OsFe2Pt (P4/mmm)
functional: SevenNet-l3i5 (machine-learned potential)
remark: doubtful: it relaxed to a cell whose proportions differ from the given one's by over 8%
bulk modulus: 260 GPa

hexagonal gallium phosphide
functional: GFN1-xTB (tight binding)
elastic constant C44: 31.02 GPa
Hill-averaged Poisson ratio: 0.266
empirical Vickers hardness estimate: 5.786 GPa
vL (polycrystal): 5.692 km s⁻¹
polycrystalline transverse sound velocity: 3.215 km s⁻¹
elastic-constant Debye temperature TD: 376.8 K
measured: GaP (F-43m): Poisson's ratio 0.305 (298 K), nanoindentation hardness 11 GPa (Berkovich tip), longitudinal speed of sound 6.32 km/s (298 K), transverse speed of sound 3.75 km/s, Debye temperature 446 K (300 K)

Ru2CaSrO6 (I-42m, tetragonal), -1.6% biaxial strain in the (001) plane
functional: DFT-PBEsol
mean density of states in a window of roughly ±0.2 eV centred on EF: 0.528 states/eV per atom
spin polarization near EF: -19.72 %
largest local spin magnetic moment μ_spin: 0.874 μ_B
strain energy Es: 5.947 meV/atom
avg. in-plane stress (+ = tension): -5.218 GPa

SnTiS4 (Pc, monoclinic), +2.4% biaxial strain in the (001) plane
functional: DFT-PBEsol
volume per atom: 19.6 Å^3/atom

Mn3OF5 (P-1), +1.5% biaxial strain in the (001) plane
functional: DFT-PBEsol
remark: not the ground state
longest O–X distance (X = first-shell neighbor): 1.944 Å
(001) out-of-plane strain: -1.402 %

iron(II) sulfide, two-dimensional structure, -1.5% uniaxial strain in its plane, at right angles to a shortest lattice vector
functional: SevenNet-l3i5 (machine-learned potential)
strain energy Es: 1.530 meV/atom
uniaxial stress (tension positive): -1.004 N/m

silicon nitride (I-43d, cubic), on the lattice of Ge3N4
functional: HSE06@PBE
calculated band-gap energy: 3.89 eV
measured: unstrained Si3N4 (amorphous): band gap 5.0 eV (298 K)

RuNi3CuAl5 (P4mm), +3.6% shear strain between [100] and [001]
functional: DFT-r2SCAN
calculated band-gap energy: 0.00 eV

HgCd2Mg2Se5 (P3m1, trigonal), +3% biaxial strain in the (11-20) plane
functional: DFT-PBE
strain energy Es: 10.40 meV/atom
avg. in-plane stress (+ = tension): 2.007 GPa

half-Heusler NiHfSi
functional: DFT-PBEsol
elastic constant C44: 94.76 GPa
Hill-averaged Poisson ratio: 0.262
vL (polycrystal): 5.598 km s⁻¹
polycrystalline transverse sound velocity: 3.179 km s⁻¹
elastic-constant Debye temperature TD: 421.1 K

indium oxide (P-3m1, trigonal)
functional: DFT-PBEsol
calculated smallest valence-to-conduction band gap at the same k-point: 0.487 eV
measured: In2O3 (cubic, Ia-3): band gap 2.8 eV (direct)

ZnMg2O3 (P-3m1, trigonal)
functional: r2SCAN+D4
remark: without LO-TO splitting
maximum zone-center phonon frequency (no LO-TO splitting): 640 1/cm